Within DFT-r2SCAN, MgAu$_{2}$HfO$_{4}$ in P2/m, monoclinic is found to have a shear modulus μ of 45 GPa and an E-modulus of 121 GPa.
Ca$_{2}$FeScO$_{6}$ in P2$_{1}$/c, monoclinic was studied in r2SCAN+U, where its E(lowest non-FM order) − E(FM) equals -7 meV per magnetic atom.
Co$_{5}$SiB$_{2}$ in I4/mcm, tetragonal was studied in DFT-r2SCAN, where its shear modulus μ equals 103 GPa and its E-modulus equals 271 GPa.
A Pd atom occupying an Ag lattice site in AgCdBeAlS$_{4}$ in I$\bar{4}$, tetragonal was studied in the study of a defect (r2SCAN+rVV10, against HSE06's band edges), where its energy of formation of the defect with the Fermi energy at the gap centre, in the growth limit that favours it equals 0.98 eV.
Bi$_{2}$CdS$_{4}$ in Fd$\bar{3}$m, cubic was studied in r2SCAN+rVV10, where its incompressibility equals 65 GPa.
A (11$\bar{2}$0) slab of La$_{3}$BeAlO$_{7}$ in P6$_{3}$, hexagonal was studied in DFT-r2SCAN, where its r2SCAN-calculated energy of nondissociative adsorption of CH$_{4}$ equals -0.23 eV.
A (01$\bar{1}$2) slab of ReAu$_{5}$Bi$_{3}$Sb$_{3}$As$_{6}$ in P$\bar{3}$, trigonal was studied in DFT-r2SCAN (remark: perhaps lowered by a distortion), where its surface energy equals 0.5 J/m2.
Within r2SCAN+rVV10, ZnSi$_{5}$P in C2/m, monoclinic is found to have a mass per unit volume of 2.87 g/cm^3 and a crystal binding energy relative to isolated atoms of 4.26 eV atom⁻¹.
Ba2Al9 in Cmcm was studied in DFT-r2SCAN, where its incompressibility equals 55 GPa.
Within DFT-PBEsol, Sr$_{2}$MgOsSi$_{2}$ in P4/nmm, tetragonal is found to have a formation enthalpy of -0.4 eV atom⁻¹.
La$_{4}$Nb$_{6}$O$_{19}$ in I222, orthorhombic was studied in DFT-r2SCAN, where its mass per unit volume equals 6.27 g/cm^3 and its crystal binding energy relative to isolated atoms equals 6.96 eV atom⁻¹.
Na$_{2}$BiInS$_{4}$ in P2/c, monoclinic was studied in r2SCAN+rVV10, where its shear modulus μ equals 31 GPa and its E-modulus equals 78 GPa.
Within r2SCAN, with faces that a learned potential relaxed and DFT didn't, Sr7Ru12O36(O2)2 in P-1 is found to have a 5 nm particle formation energy from slabs optimized with a machine learning potential rather than DFT of -1.537 eV atom⁻¹.
Within DFT-HSE06, AgTi2(PO4)3 in R-3c is found to have a magnetic moment per atom of 0.0 Bohr magnetons per atom.
Ba3O2(SO4) in Cmc21 was studied in DFT-r2SCAN, where its theoretical band gap E$_{g}$ equals 3.5 eV.
Within r2SCAN+rVV10, V$_{2}$O$_{3}$(SO$_{4}$)$_{2}$ in R32, rhombohedral is found to have a theoretical minimum direct energy gap of 0.98 eV.
Within DFT-r2SCAN, Lu$_{2}$Si$_{2}$O$_{7}$ (lutetium pyrosilicate) in P4$_{3}$2$_{1}$2, tetragonal is found to have a formation enthalpy of -3.5 eV atom⁻¹.
A (110) slab of Co$_{4}$Al$_{3}$Ge in Im$\bar{3}$m, cubic (slab: large) was studied in DFT-r2SCAN, where its DFT-r2SCAN adsorption energy of atomic chlorine equals -1.43 eV, its adsorption energy of OH calculated with the r²SCAN functional equals -0.93 eV and its difference in adsorption energy (Cl minus OH) at the r2SCAN level equals -0.50 eV.
Y2Zr2O7 in Fd-3m was studied in r2SCAN+rVV10, where its cell volume per atom equals 13 Å³ per atom.
Bi$_{13}$O$_{20}$ in I23, cubic was studied in DFT-HSE06, where its theoretical minimum direct energy gap equals 2.49 eV, its mass per unit volume equals 9.10 g/cm^3 and its formation energy with respect to competing phases equals 35 meV atom⁻¹.
Within DFT-HSE06, CdI2-type platinum(IV) oxide is found to have a theoretical band gap E$_{g}$ of 3.0 eV. In experiments on PtO2 (P-3m1), the band gap is 1.8 eV (nanostructure, quoted from Jin et al.).
A (120) slab of CuMnS$_{2}$ in Pna2$_{1}$, orthorhombic was studied in DFT-r2SCAN, where its electron work function equals 5.8 eV.
SrCu$_{16}$Be$_{7}$Ge$_{8}$Te$_{32}$ in P$\bar{4}$, tetragonal was studied in HSEsol, where its formation enthalpy equals -0.3 eV atom⁻¹.
Ba$_{2}$InO$_{3}$Cl in P4/nmm, tetragonal was studied in r2SCAN+rVV10, where its shear modulus μ equals 37 GPa and its E-modulus equals 97 GPa.